crystal	symmetry	case	measured	functional	remark	result
Co₃Ti₃Ge₂Si	No. 189	biaxial ε_∥ = +1%, (0001) plane	-	DFT (LDA)	doubtful: the average over energy may be far from the value at the Fermi level itself, and can even change the other way	electronic density of states near the Fermi level (within about 0.2 eV) 0.928 states/eV per atom
CdGeCO	No. 160	at the lattice parameters of SnGeCO	-	DFT-PBE	-	electronic density of states near the Fermi level (within about 0.2 eV) 0.516 states/eV per atom; average band velocity magnitude at E_F 3.074 10⁵ m/s
A15 PtCr₃	-	initial structure: P42/mmc	-	DFT-r2SCAN	-	electronic density of states near the Fermi level (within about 0.2 eV) 1.456 states/eV per atom; structural energy difference relative to the Pm3̄n form 0.000 meV atom⁻¹
SnCuAgSe₃	No. 8	under uniaxial strain of -0.75% in the [100] direction	-	PBE+D3	-	electronic density of states near the Fermi level (within about 0.2 eV) 0.106 states/eV per atom; elastic strain energy 0.178 meV atom⁻¹; uniaxial stress (tension positive) -0.424 GPa
B2 AlRu	Pm-3m	-	shear modulus 106 GPa (polycrystal, experimental column of Table 8), Young's modulus 267 GPa	r²SCAN+SOC	-	electronic density of states near the Fermi level (within about 0.2 eV) 0.751 states/eV per atom; average band velocity magnitude at E_F 5.688 10⁵ m/s; VRH shear modulus G 117.9 GPa; Young's modulus (Voigt–Reuss–Hill average) 300.3 GPa; elastic modulus C11 348.9 GPa; elastic modulus C12 156.8 GPa
MgCdTe2	P4/mmm	-1.5% uniaxial strain along [001]	-	DFT-PBE	-	electronic density of states near the Fermi level (within about 0.2 eV) 0.249 states/eV per atom; average band velocity magnitude at E_F 4.173 10⁵ m/s; elastic strain energy 1.183 meV atom⁻¹; uniaxial stress (tension positive) -0.998 GPa
FeSrCO₂	No. 123	-	-	RPBE	-	electronic density of states near the Fermi level (within about 0.2 eV) 0.341 states/eV per atom; electron spin polarization in an energy window around E_F -1.64 %; largest local spin magnetic moment μ_spin 2.268 Bohr magnetons
MnWSn	P63/mmc	-	-	DFT (LDA)	-	electronic density of states near the Fermi level (within about 0.2 eV) 0.834 states/eV per atom; electron spin polarization in an energy window around E_F -9.24 %; largest local spin magnetic moment μ_spin 2.408 Bohr magnetons
SnTe₂	No. 164	-	-	PBE+D3(BJ)	-	electronic density of states near the Fermi level (within about 0.2 eV) 0.544 states/eV per atom; average band velocity magnitude at E_F 9.443 10⁵ m/s
MoZrN₂	No. 164	under uniaxial strain of -2% in the [11̄00] direction	-	PBE+SOC	-	electronic density of states near the Fermi level (within about 0.2 eV) 0.314 states/eV per atom; average band velocity magnitude at E_F 3.397 10⁵ m/s
SiC	No. 187	-	-	DFT-r2SCAN	-	electronic density of states near the Fermi level (within about 0.2 eV) 0.270 states/eV per atom; average band velocity magnitude at E_F 11.29 10⁵ m/s
PbGeAs₂	No. 160	-	-	DFT-PBEsol	-	electronic density of states near the Fermi level (within about 0.2 eV) 0.409 states/eV per atom
InAgTe₂	No. 160	-	-	DFT-r2SCAN	-	electronic density of states near the Fermi level (within about 0.2 eV) 0.429 states/eV per atom; average band velocity magnitude at E_F 6.197 10⁵ m/s
AlIn₂NSb₂	No. 119	biaxial ε_∥ = -1%, (001) plane	-	DFT-PBEsol	-	electronic density of states near the Fermi level (within about 0.2 eV) 0.352 states/eV per atom; elastic strain energy 0.749 meV atom⁻¹; half-trace of the in-plane stress tensor (compression negative) -0.373 GPa
WMoCo6	P-6m2	+2% uniaxial strain along [11-20]	-	DFT-PBEsol	-	electronic density of states near the Fermi level (within about 0.2 eV) 0.894 states/eV per atom; electron spin polarization in an energy window around E_F -3.63 %; largest local spin magnetic moment μ_spin 0.251 Bohr magnetons
MnCuSrAs₂	No. 119	-	-	LAK	-	electronic density of states near the Fermi level (within about 0.2 eV) 0.229 states/eV per atom; electron spin polarization in an energy window around E_F 99.17 %; largest local spin magnetic moment μ_spin 3.947 Bohr magnetons
NiPdGeSi	No. 99	biaxial ε_∥ = -1.6%, (100) plane	-	DFT-PBEsol	-	electronic density of states near the Fermi level (within about 0.2 eV) 0.287 states/eV per atom; elastic strain energy 2.926 meV atom⁻¹; half-trace of the in-plane stress tensor (compression negative) -2.751 GPa
SnTeO5	Amm2	-	-	DFT-PBEsol	doubtful	electronic density of states near the Fermi level (within about 0.2 eV) 0.130 states/eV per atom
Ag2Cu3PdSn2	Pm	-	-	DFT-r2SCAN	-	electronic density of states near the Fermi level (within about 0.2 eV) 0.272 states/eV per atom
Heusler VMn2Al	Fm-3m	-	ordered moment 1.5 μB (for Mn, give or take 0.3, by neutron diffraction)	BLYP	doubtful	electronic density of states near the Fermi level (within about 0.2 eV) 0.764 states/eV per atom; average band velocity magnitude at E_F 2.069 10⁵ m/s; electron spin polarization in an energy window around E_F -95.32 %; largest local spin magnetic moment μ_spin 1.420 Bohr magnetons
SnMoTe₄	No. 156	-	-	rVV10	-	electronic density of states near the Fermi level (within about 0.2 eV) 0.777 states/eV per atom
In	No. 191	-	-	DFT-r2SCAN	-	electronic density of states near the Fermi level (within about 0.2 eV) 0.571 states/eV per atom; average band velocity magnitude at E_F 13.26 10⁵ m/s
Zr2FeB2	P4/mbm	-	-	MS2	-	electronic density of states near the Fermi level (within about 0.2 eV) 0.186 states/eV per atom; largest local spin magnetic moment μ_spin 0.000 Bohr magnetons
CoNi3Si4	R3	-	-	rev-vdW-DF2	-	electronic density of states near the Fermi level (within about 0.2 eV) 0.279 states/eV per atom